Calculations on polar orthorhombic (Pca21) HfO2 ((101) film at +3% biaxial strain) with r2SCAN+rVV10 (remark: not checked against measurements) yield a lattice parameter a of 5.254 Å, a b-axis lattice constant of 5.169 Å and a c-axis length of 5.056 Å.

Calculations on rock salt GaN with Mg on 8.33% of the cation sites and Ti on 8.33% of the cation sites (stress-free, one quasi-random Ga40Mg4Ti4N48 cell) with r2SCAN (remark: not checked against measurements) yield a lattice parameter a of 4.232 Å.

With RPBE, we obtain for CaAg (space group Cmcm) (axes a < c < b) a lattice parameter a of 4.156 Å, a cell length b of 11.612 Å and a unit cell dimension c of 4.768 Å. Experiment gives it a = 4.08, b = 11.48, c = 4.65 Å (diffraction, on the paper's own axes).

Calculations on layered hexagonal Al0.67Sc0.33N alloyed with B (16.7% of the cation sublattice), flat layers imposed (clamped to the wurtzite phase's (0001) plane at -3% biaxial strain, one quasi-random Al24Sc16B8N48 cell) with r2SCAN+rVV10 (remark: not checked against measurements) yield a lattice parameter a of 3.122 Å and a c-axis length of 5.024 Å.